First-principles data

[r²SCAN] RuGa2 (space group #70), biaxial ε∥ = -1%, (100) plane: lattice parameter a = 4.758 Å, b-axis lattice constant = 8.105 Å, c lattice constant = 8.594 Å, mass per unit volume = 9.640 g cm⁻³, mean NN distance = 2.540 Å, minimum first-shell coordination distance d_min of Ru = 2.540 Å [lab value: RuGa2 (orthorhombic TiSi2 type, Fddd): a = 8.19, c = 8.712 Å (ceramic, powder XRD, on the paper's own axes)]